First-principles data

petedunnite (CaZnSi$_{2}$O$_{6}$); DD-r2SCANH with spin-orbit coupling; computed band gap 8.09 eV
Nd2NiCoO6 [P21/c]; HSE06 hybrid DFT (remark: 4f levels left out); computed band gap 1.46 eV
β-MnO$_{2}$ [P4$_{2}$/mnm]; B3LYP; computed band gap 2.44 eV [experiment: band gap 0.26 eV (powder)]
hexagonal Al(IO$_{3}$)$_{3}$ [P6$_{3}$]; HSE06 hybrid DFT; computed band gap 4.94 eV
orthorhombic MgCd$_{2}$O$_{3}$ [Cmc2$_{1}$]; r2SCAN meta-GGA; computed band gap 1.29 eV
thortveitite-type Mg$_{2}$As$_{2}$O$_{7}$; an optimally tuned hybrid with spin-orbit coupling; computed band gap 7.10 eV
triclinic La$_{8}$RuV$_{7}$O$_{32}$ [P1]; HSE06 hybrid DFT; computed band gap 2.13 eV
tetragonal ZnIn$_{2}$SnAs$_{4}$ [I$\bar{4}$2m]; G0W0 with spin-orbit coupling; computed band gap 0.36 eV
orthorhombic AgGaO$_{2}$ [Pna2$_{1}$]; DD-r2SCANH with spin-orbit coupling; computed band gap 2.46 eV [experiment: band gap 2.1 eV (β)]
Mg3ZnTe4 [P-43m], start: HSE06; GW (G0W0 from HSE06); computed band gap 3.59 eV
monoclinic Cu$_{16}$Cd$_{7}$Si$_{9}$Se$_{24}$S$_{8}$ [Cm], non-spin-polarized; r2SCANh; computed band gap 1.60 eV
monoclinic ordered Mg$_{0.5}$Cd$_{0.5}$Te$_{0.25}$Se$_{0.75}$ [C2]; r2SCAN meta-GGA; computed band gap 1.98 eV
cubic Dy$_{3}$Ag$_{3}$Sb$_{4}$ [I$\bar{4}$3d]; HSE06 hybrid DFT (remark: 4f levels left out); computed band gap 0.91 eV
TbFe6Ga6 [No. 71]; r2SCAN meta-GGA (remark: 4f levels left out); computed band gap 0.00 eV
monoclinic HfTeO$_{5}$ [C2/c]; G0W0 with spin-orbit coupling; computed band gap 4.58 eV
Sc2GeTe [R-3m]; HSE06 hybrid DFT; computed band gap 0.00 eV
tetragonal Sr$_{2}$GaTaO$_{6}$ [I4/m]; HSE06 hybrid DFT; computed band gap 5.74 eV
tetragonal AgMg$_{2}$GaTe$_{4}$ [I$\bar{4}$2m]; r2SCANh; computed band gap 2.29 eV
NaCl-type MgC; r2SCAN meta-GGA; computed band gap 0.00 eV
monoclinic ordered AgIn$_{0.125}$Ga$_{0.875}$O$_{2}$ [C2/m]; r2SCANh; computed band gap 1.78 eV
hexagonal ordered LaTe$_{0.25}$S$_{0.75}$ [P6$_{3}$/mmc]; HSE06 hybrid DFT; computed band gap 0.00 eV
orthorhombic MgScCrS$_{4}$ [Imma]; HSE06 hybrid DFT; computed band gap 2.52 eV
tetragonal CdAsP [P4$_{3}$2$_{1}$2]; HSE06 hybrid DFT; computed band gap 1.99 eV
rhombohedral ordered Ga$_{0.5}$Al$_{0.5}$Sb [R3m]; G0W0 with spin-orbit coupling; computed band gap 0.88 eV